Computed values

tetragonal Mg4As2O (I4/mmm, #139); r2SCAN+rVV10; computed Eg: 1.67 eV
Li18Cd11Sn9SbHS39 (P1); r²SCAN; computed Eg: 2.11 eV
LiTaIrIn (F-43m); r²SCAN; computed Eg: 1.16 eV
Bi2CoIrSe2 (P212121); HSE; computed Eg: 0.83 eV
Ga2O3 (R-3m); r2SCAN+rVV10; computed Eg: 3.14 eV; vs lab value: Ga2O3 (β, monoclinic): band gap = 4.6 eV (direct, approximate)
LiHf7Si7Te7 (C2/c); r²SCAN; computed Eg: 0.00 eV
PrClF2 (P-3m1); HSE (remark: 4f levels left out); computed Eg: 7.07 eV
cubic Dy2O3; DD-RSH-CAM (remark: 4f levels left out); computed Eg: 6.89 eV; vs lab value: band gap = 5.0 eV
orthorhombic La3InTe5 (Cmcm, #63); HSE; computed Eg: 0.52 eV
cinnabar-type HgTe; G0W0 with spin-orbit coupling; computed Eg: 0.94 eV; vs lab value: HgTe (zincblende, F-43m): band gap = 0.0 eV (298 K, zero-gap, direct)
monoclinic Ga4Al5Sb9 (C2, #5); HSE06 with spin-orbit coupling; computed Eg: 1.25 eV
tetragonal FePd2Au2 (I4/mmm, #139); r²SCAN; computed Eg: 0.00 eV
CdSiP2 (I-42d); HSE; computed Eg: 2.02 eV; vs lab value: band gap = 2.2 eV (chalcopyrite, 298 K)
orthorhombic KNaNb2Te4 (Pnnm, #58); r2SCAN+rVV10; computed Eg: 0.65 eV
orthorhombic Ca5Pd24Ag3 (Cmm2, #35); r²SCAN; computed Eg: 0.00 eV
tetragonal Rb2CaSnO4 (I-4, #82); HSE; computed Eg: 4.28 eV
monoclinic As2O3 (Cc, #9); HSE; computed Eg: 5.24 eV; vs lab value: As2O3 (monoclinic, P21/c): band gap = 4.0 eV
monoclinic Bi8Al2CrSi9O36 (Pm, #6); HSE; computed Eg: 2.84 eV
RbTaMoSe4 (Pmm2); HSE; computed Eg: 1.53 eV
cubic Na3TlCl4 (Pm-3m, #221); HSE; computed Eg: 2.72 eV
monoclinic BiS2 (P2_1/c, #14); r2SCAN+rVV10; computed Eg: 0.90 eV; vs lab value: BiS2 (C2/m): optical gap = 1.1 eV (at an unstated temperature, by UV-Vis-NIR spectroscopy)
monoclinic LaSb3Se6 (P2_1/m, #11); r2SCAN+rVV10; computed Eg: 0.87 eV
Ta2O5 (I41/amd); HSE; computed Eg: 3.79 eV; vs lab value: Ta2O5 (Amm2): band gap = 4.0 eV (powder, diffuse reflectance)
Mn5Ge4O18 (P-421m); HSE; computed Eg: 1.89 eV